Calculated properties

HSE06 hybrid DFT run on CsRbWF6 (P-31c, No. 163) finished: max abs(m) in W atomic spheres = 0.95 μB
HSE06 hybrid DFT run on CuCrO2 (C2/m) finished: max abs(m) in Cr atomic spheres = 2.47 μB; vs experimental value: CuCrO2 (R-3m): ordered moment = 2.8 μB (for Cr, give or take 0.2, the largest moment of an elliptical helix, at 5 K, by neutron diffraction, on a single crystal)